First-principles data

MoNa2O4 (Fd-3m, No. 227), +1% biaxial strain in the (001) plane; r2SCAN (remark: without LO-TO splitting); highest-frequency Γ mode without LO–TO splitting: 906 cm-1 [observed: unstrained MoNa2O4 (cubic spinel, Fd-3m): highest zone-centre phonon 888 cm⁻¹ (powder, 300 K, Raman spectroscopy)]
hcp Ag (P6_3/mmc, No. 194); PET-OMAD-S (machine-learned potential) (remark: without LO-TO splitting); highest-frequency Γ mode without LO–TO splitting: 171 cm-1